Computed values

gamma-nickel (111), thickness t = 7.9 Å by DFT-LDA → magnetization M 0.6 μB/atom
MoMn (Cmmm), (010) surface, 4.2 Å film by WC → magnetization M 0.6 μB/atom
trigonal CuNiCo (11-20) (P3m1, no. 156), thickness t = 3.7 Å by RPBE → magnetization M 0.8 μB/atom
orthorhombic FeMnSeTe (Pmm2, no. 25), freestanding sheet, 3L by PBE+D3(BJ) → magnetization M 0.9 μB/atom
L10 CoNi (P4/mmm) by r2SCAN meta-GGA → magnetization M 1.3 μB/atom [expt.: CoNi (Fm-3m): saturation moment per atom 1.2 μB (extrapolated to 0 K and infinite field, magnetic induction)]
B2 MnNi by WC → magnetization M 2.2 μB/atom
monoclinic chromium(III) chloride (CrCl3) (C2/m, no. 12) by DFT-LDA → magnetization M 0.8 μB/atom [expt.: CrCl3 (rhombohedral low-temperature phase, R-3): saturation moment per atom 0.75 μB (in a saturating field, 2 K, magnetization)]
NiAs-type chromium monotelluride (11-20), thickness t = 6.2 Å by WC → magnetization M 2.0 μB/atom
VSSe (P63mc), sheet, 1 layer by PBE+D3(BJ) → magnetization M 0.3 μB/atom
tetrataenite (FeNi), (110) facet, thickness t = 5.2 Å by DFT-LDA → magnetization M 1.7 μB/atom
monoclinic CuCo (100) (C2/m, no. 12), thickness t = 8.2 Å by DFT (PBE) → magnetization M 0.8 μB/atom
Ni3Fe2, film with its surfaces parallel to the (001) planes, roughly 13 Å in thickness, a {110} face of the cubic parent, outermost nickel substituted with palladium by AM05 → magnetization M 1.5 μB/atom
IrCoNiCu (Pmm2), (110) surface, 4.2 Å film by DFT (PBE) → magnetization M 0.8 μB/atom
L10 CoPt (P4/mmm) by DFT (PBEsol) → magnetization M 1.1 μB/atom [expt.: net moment 1.2 μB/atom]
orthorhombic Cu3Co2 (Immm, no. 71) by DFT (PBE) → magnetization M 0.7 μB/atom
tetragonal Ni5CoFe4Ru2 (I4mm, no. 107) by DFT (PBE) → magnetization M 1.3 μB/atom